TASK run on YScRuAg (space group P4mm), (110) face, d_slab = 9.3 Å (remark: doubtful) finished: near-Fermi-level density of states (DOS, window half-width ≈ 0.2 eV) = 0.601 states/eV per atom
optPBE-vdW run on CuZn₃Ga (space group Cmcm), (010) face, d_slab = 23.0 Å finished: near-Fermi-level density of states (DOS, window half-width ≈ 0.2 eV) = 0.286 states/eV per atom
r²SCAN run on Y₅Pd₄Ga (space group P4/mmm), (110) face, d_slab = 7.4 Å finished: near-Fermi-level density of states (DOS, window half-width ≈ 0.2 eV) = 0.698 states/eV per atom
vdW-DF2 run on hcp nickel finished: near-Fermi-level density of states (DOS, window half-width ≈ 0.2 eV) = 2.220 states/eV per atom, Fermi-surface average of vF = 1.823 10⁵ m/s, spin polarization near EF = -85.01 %, maximum local spin moment = 0.655 Bohr magnetons [experiment: Ni (Fm-3m): ordered moment = 0.62 μB (for Ni, neutron scattering)]
HSE run on Nb₂ZnAl₃ (space group P6₃/mmc), (101̄0) face, d_slab = 13.3 Å finished: near-Fermi-level density of states (DOS, window half-width ≈ 0.2 eV) = 0.359 states/eV per atom
r²SCAN run on HfZrAsP (space group P6̄m2), (112̄0) face, d_slab = 3.7 Å finished: near-Fermi-level density of states (DOS, window half-width ≈ 0.2 eV) = 0.438 states/eV per atom
GGA-PBEsol run on zeta′-Au₅Sn finished: near-Fermi-level density of states (DOS, window half-width ≈ 0.2 eV) = 0.272 states/eV per atom
HSE run on SrPd₄Bi₂, (001) slab, about 11 Å thick, orientation given in the ordered crystal's axes, with antimony in place of the outermost bismuth finished: near-Fermi-level density of states (DOS, window half-width ≈ 0.2 eV) = 0.405 states/eV per atom
GGA-PBEsol run on Y₂CuTe (space group Cmcm) finished: near-Fermi-level density of states (DOS, window half-width ≈ 0.2 eV) = 0.620 states/eV per atom, G_VRH = 33.41 GPa, polycrystalline Young's modulus (Hill) = 86.38 GPa, Poisson's ratio (Hill) = 0.293, longitudinal sound velocity vl (polycrystalline) = 4.270 km/s, vt (polycrystal) = 2.311 km/s
LDA run on V2Se (space group P4/nmm) finished: near-Fermi-level density of states (DOS, window half-width ≈ 0.2 eV) = 0.850 states/eV per atom
r²SCAN+rVV10 run on TiV3 (space group Cmcm), (001) surface, 8.4 Å film finished: near-Fermi-level density of states (DOS, window half-width ≈ 0.2 eV) = 1.403 states/eV per atom
r²SCAN run on Ag₂PdSn (space group P6̄m2) finished: near-Fermi-level density of states (DOS, window half-width ≈ 0.2 eV) = 0.454 states/eV per atom, Fermi-surface average of vF = 7.460 10⁵ m/s
GGA-PBEsol run on BaRh₂Zn₂ (space group I4/mmm), (100) face, d_slab = 9.0 Å finished: near-Fermi-level density of states (DOS, window half-width ≈ 0.2 eV) = 0.651 states/eV per atom
r²SCAN run on TaRh (space group P4/nmm), (001) surface, 17.9 Å film finished: near-Fermi-level density of states (DOS, window half-width ≈ 0.2 eV) = 0.894 states/eV per atom
GGA-PBEsol run on Tl₂RuCl₂Br₄ (space group C2/m) finished: near-Fermi-level density of states (DOS, window half-width ≈ 0.2 eV) = 0.539 states/eV per atom, spin polarization near EF = -91.37 %, maximum local spin moment = 1.200 Bohr magnetons
GGA-PBEsol run on TiMoGe4 (space group F222), (110) surface, 8.5 Å film finished: near-Fermi-level density of states (DOS, window half-width ≈ 0.2 eV) = 0.584 states/eV per atom